Calculated properties

Q: What does DFT-PBEsol give for Zn₃Sn₂Te₅ (space group C2/m)?
A: The formation enthalpy is -0.19 eV per atom.

Q: What does r2SCAN+rVV10 give for MoReTe₄ (space group Cm) (remark: doubtful: it includes the strain energy of another functional's geometry)?
A: The formation enthalpy is -0.08 eV per atom.

Task: estimate the DFT-PBEsol result for BAlAsSb (space group P3m1).
Answer: formation enthalpy 0.35 eV per atom

Q: What does SCAN give for Al₃B₃N₅Sb (space group P3m1) (remark: doubtful: it includes the strain energy of another functional's geometry)?
A: The formation enthalpy is -0.48 eV per atom.

Task: estimate the DFT (LDA) result for AlIn2GaO6 (space group R3).
Answer: formation enthalpy -2.37 eV per atom

Q: What does DFT (r2SCAN) give for Sr₂HfTiO₆ (space group Pmm2) (remark: doubtful: it includes the strain energy of another functional's geometry)?
A: The formation enthalpy is -3.58 eV per atom.

Task: estimate the SevenNet-l3i5 (machine-learned potential) result for Y₄AsO₄Cl (space group C2/m).
Answer: formation enthalpy -2.95 eV per atom

Q: What does r2SCAN+rVV10 give for SnPtTe₄ (space group C2/m) (remark: doubtful: it includes the strain energy of another functional's geometry)?
A: The formation enthalpy is -0.26 eV per atom.

Q: What does DFT-PBE give for InGaSe₃ (space group P6₃/mmc)?
A: The formation enthalpy is -0.38 eV per atom.

Q: What does DFT-PBEsol give for Os₆Al₂C (space group P4/mmm)?
A: The formation enthalpy is 0.27 eV per atom.

Task: estimate the DFT-PBE result for GaAlS₃ (space group R32).
Answer: formation enthalpy -0.75 eV per atom

Q: What does DFT-PBEsol give for Ni₃TeO₆ (space group R3)?
A: The formation enthalpy is -0.89 eV per atom.
As measured, Ni3TeO6 (R3) has a formation enthalpy of -1265 kJ/mol (powder, 298 K, transpiration vapour pressure).

Q: What does DFT-PBE give for TiVB (space group Pnma)?
A: The formation enthalpy is -0.30 eV per atom.

Q: What does DFT (r2SCAN) give for Ti₃Nb₂VN₆ (space group Amm2)?
A: The formation enthalpy is -1.57 eV per atom.

Q: What does DFT-PBEsol give for Be2Cd3S4Te (space group I-4m2)?
A: The formation enthalpy is -0.61 eV per atom.

Q: What does PBE+D3(BJ) give for AuBiBr₄ (space group Cmmm)?
A: The formation enthalpy is -0.60 eV per atom.

Task: estimate the WC result for Pt₈Ge₃Si (space group Pmm2) (remark: doubtful: it includes the strain energy of another functional's geometry).
Answer: formation enthalpy -0.23 eV per atom

Task: estimate the DFT-PBE result for LuCo2P2 (space group I4/mmm).
Answer: formation enthalpy -0.95 eV per atom

Q: What does SevenNet-0+D3(BJ) (machine-learned potential) give for LiNbO3-type MgTiO₃ (space group R3c)?
A: The formation enthalpy is -3.04 eV per atom.
In the lab, MgTiO3 (R-3) shows a formation enthalpy of -1572 kJ/mol (powder, 298 K, quoted from thermochemical tables).

Q: What does SevenNet-l3i5 (machine-learned potential) give for K₅AgS₃ (space group P6̄2m)?
A: The formation enthalpy is -0.87 eV per atom.

Q: What does revPBE give for Zr₃SiO₈ (space group Immm)?
A: The formation enthalpy is -2.96 eV per atom.

Q: What does PET-OMAD-S (machine-learned potential) give for Ga4P3Sb (space group R3m)?
A: The formation enthalpy is -0.28 eV per atom.

Q: What does DFT (r2SCAN) give for CdIn₂GeO₆ (space group P6̄m2) (remark: doubtful: it includes the strain energy of another functional's geometry)?
A: The formation enthalpy is -1.50 eV per atom.

Q: What does SevenNet-0 (machine-learned potential) give for GaAl2AsSb2 (space group P3m1)?
A: The formation enthalpy is -0.26 eV per atom.

Task: estimate the DFT-PBE result for Ca₂PbMnO₆ (space group I4/m).
Answer: formation enthalpy -1.94 eV per atom

Task: estimate the DFT-PBE result for Sn₅GeC₄ (space group Imm2).
Answer: formation enthalpy 0.83 eV per atom

Task: estimate the PET-OMat-S (machine-learned potential) result for NbReS4 (space group P-6m2) (remark: doubtful: it includes the strain energy of another functional's geometry).
Answer: formation enthalpy -0.63 eV per atom

Q: What does MACE-MPA-0 (machine-learned potential) give for Tl₃AsO₃ (space group R3m)?
A: The formation enthalpy is -0.96 eV per atom.

Task: estimate the AM05 result for Sn₄TaGe₃ (space group P3m1) (remark: doubtful: it includes the strain energy of another functional's geometry).
Answer: formation enthalpy 0.47 eV per atom

Task: estimate the DFT (LDA) result for SnAl2SiO6 (space group R3) (remark: doubtful: it includes the strain energy of another functional's geometry).
Answer: formation enthalpy -2.68 eV per atom

Q: What does DFT-PBEsol give for Sr₂PbTiO₆ (space group P4mm)?
A: The formation enthalpy is -2.44 eV per atom.

Q: What does BLYP give for Nb₄Pt₃P₈ (space group P4̄m2) (remark: doubtful: it includes the strain energy of another functional's geometry)?
A: The formation enthalpy is -0.27 eV per atom.